Simulation summary

Within PBEsol, PdPtSb (F$\bar{4}$3m) is found to have a density of electronic states g(E) within roughly 0.2 eV on either side of the Fermi level of 0.591 states/eV per atom, a mean Fermi speed of 7.209 10⁵ m/s, a C11 of 145.9 GPa, a C12 of 151.6 GPa, a C44 of -10.79 GPa and a Drude ħω_p (rms average over x, y and z) of 6.516 eV.
Within PET-OMat-S (machine-learned potential), RbK2YI6 (R-3, No. 148) is found to have a formation enthalpy of -1.60 eV/atom.
Within WC, CaHOF (R3m) is found to have a volume of 13.4 Å³ per atom.
Within HSE06, BaCaSnO$_{4}$ (Cmcm) is found to have a formation enthalpy of -2.35 eV/atom.
ZrIrCu (Cmcm) (at p = 10 GPa) was studied in PBEsol, where its frequency of the lowest Γ-point optical mode (negative values denote imaginary frequencies) equals 95.05 cm^-1.
Within r2SCAN, MgAs2 (Pna21) is found to have an ε$_{s}$ of 9.4.
Within r2SCAN, Sr$_{3}$Al$_{2}$O$_{6}$ (tristrontium aluminate) (I4/mmm) is found to have a formation enthalpy of -3.22 eV/atom. In experiments on Sr3Al2O6 (Pa-3), the formation enthalpy is -3544.7 kJ/mol (298 K).
LiAu$_{2}$ZnAl (P3m1) (in the unit cell of MgAu$_{2}$ZnAl) was studied in HSE06, where its density of electronic states g(E) within roughly 0.2 eV on either side of the Fermi level equals 0.313 states/eV per atom.
Ti4SiCN2 (Pmm2) was studied in rMS-RPBEl, where its theoretical band gap equals 0.00 eV.
β-gallium sesquioxide ([010] axis strained uniaxially by +1%) was studied in PBEsol, where its volume equals 10.6 Å³ per atom. When unstrained Ga2O3 (C2/m) is measured, the volume is 10.44 Å³/atom (273 K, diffraction).
Within r2SCAN+rVV10, PbHgS$_{2}$ (Amm2) (in the unit cell of PbSnS$_{2}$) is found to have a frequency of the lowest Γ-point optical mode (negative values denote imaginary frequencies) of -73.06 cm^-1.
Within HSE06, CuO (P42/mmc) (-1.6% uniaxial strain along [100]) is found to have a theoretical band gap of 0.00 eV.
Within HSE06, InN (indium mononitride) (ε$_{biax}$ = -4.5% in the (10$\bar{1}$0) plane, all other strains zero) is found to have a theoretical band gap of 0.99 eV. In experiments on unstrained InN (wurtzite, P63mc), the band gap is 0.7 eV (298 K, approximate).
Rb$_{2}$AgNbO$_{4}$ (I$\bar{4}$2m) was studied in HSE06, where its C44 equals 0.28 GPa.
Within SevenNet-0 (machine-learned potential), PtAg (P-6m2) is found to have a frequency of the lowest Γ-point optical mode (negative values denote imaginary frequencies) of 53.32 cm^-1.
vacancy-ordered double perovskite cesium hexabromozirconate (Fm$\bar{3}$m) was studied in r2SCAN+rVV10, where its mass density equals 4.431 g/cm^3, its average distance from each atom to its closest neighbor equals 2.895 Å, its unit-cell parameter a equals 10.78 Å and its Cs–neighbour distance averaged over the 9 closest atoms equals 3.813 Å. Experimentally, Cs2ZrBr6 (Fm-3m) has a = 10.91 Å (K2PtCl6 type).
Ru (Fm-3m) was studied in LDA, where its volume equals 13.2 Å³ per atom. As measured, Ru (P63/mmc) has a volume of 13.57 Å³/atom (diffraction).
W (Pm-3n) (+2.4% biaxial strain in the (110) plane, other dimensions held) was studied in LDA, where its density of electronic states g(E) within roughly 0.2 eV on either side of the Fermi level equals 0.324 states/eV per atom, its elastic strain energy equals 40.48 meV atom⁻¹ and its mean in-plane stress σ$_{∥}$ (positive = tensile) equals 16.38 GPa.
Sr$_{2}$NiCuSb$_{2}$ (P$\bar{6}$m2) (ε$_{biax}$ = +2.4% in the (0001) plane, all other strains zero) was studied in HISS+SOC, where its density of electronic states g(E) within roughly 0.2 eV on either side of the Fermi level equals 0.228 states/eV per atom, its elastic strain energy equals 14.88 meV atom⁻¹ and its mean in-plane stress σ$_{∥}$ (positive = tensile) equals 3.635 GPa.
Within PBEsol, CdCuOS (P4/nmm) is found to have a volume of 15.8 Å³ per atom.
WVSiGe$_{3}$ (Amm2) was studied in r2SCAN, where its volume equals 14.4 Å³ per atom.
SiSeS (P2/m) was studied in RPA@r2SCAN, where its SiS$_{2}$–SiSe$_{2}$ mixing energy (P$\bar{3}$m1 endmembers as reference) equals 19.54 meV atom⁻¹.
Ta4Mo3 (P6/mmm) (on the lattice of Ta4Cr3) was studied in HSE06, where its density of electronic states g(E) within roughly 0.2 eV on either side of the Fermi level equals 0.790 states/eV per atom.
Within HISS, La$_{2}$In$_{2}$O$_{2}$Se$_{3}$S (Pmc2$_{1}$) (remark: without LO-TO splitting) is found to have a highest-frequency Γ mode without LO–TO splitting of 597 cm^-1.
PbSi$_{5}$ (Imm2) was studied in LAK (remark: doubtful: it includes the strain energy of another functional's geometry), where its formation enthalpy equals 0.23 eV/atom.
ordered PtSi$_{0.75}$Ge$_{0.25}$ (Pm) (under uniaxial strain of -3% in the [001] direction, other dimensions fixed) was studied in PBEsol (remark: without LO-TO splitting), where its highest-frequency Γ mode without LO–TO splitting equals 413 cm^-1.
LaEr$_{2}$In (P4/mmm) was studied in PBEsol (remark: doubtful: the run may have ended in a false, metastable or unconverged electronic or spin state), where its mass density equals 8.181 g/cm^3, its average distance from each atom to its closest neighbor equals 3.325 Å, its unit-cell parameter a equals 3.582 Å, its c-axis length equals 9.305 Å and its mean Er-site bond distance (CN = 13) equals 3.534 Å.
AlGaSe$_{5}$ (I$\bar{4}$) was studied in r2SCAN, where its mass density equals 4.612 g/cm^3, its average distance from each atom to its closest neighbor equals 2.458 Å, its unit-cell parameter a equals 7.423 Å, its c-axis length equals 6.424 Å and its mean radius of the first coordination shell around the selenium site equals 2.508 Å.
Rb$_{2}$Zn$_{2}$OS$_{2}$ (C2/m) was studied in HSE06, where its S–neighbour distance averaged over the 3 closest atoms equals 2.429 Å.
Within HSE06, SnTi$_{3}$C$_{2}$Ge$_{2}$ (Pmm2) is found to have a theoretical band gap of 0.00 eV.
Within SCC-DFTB (tight binding), hexagonal diamond elemental silicon (under biaxial strain of -1.5% in the (0001) plane) (remark: without LO-TO splitting) is found to have a highest-frequency Γ mode without LO–TO splitting of 515 cm^-1. As measured, unstrained Si (4-layer polytype, P63/mmc) has a highest zone-centre phonon of 516 cm⁻¹ (powder, Raman at room temperature).
SrZrV2O8 (P-3m1) was studied in PET-MAD-S 1.6 (machine-learned potential) (remark: without LO-TO splitting), where its highest-frequency Γ mode without LO–TO splitting equals 953 cm^-1.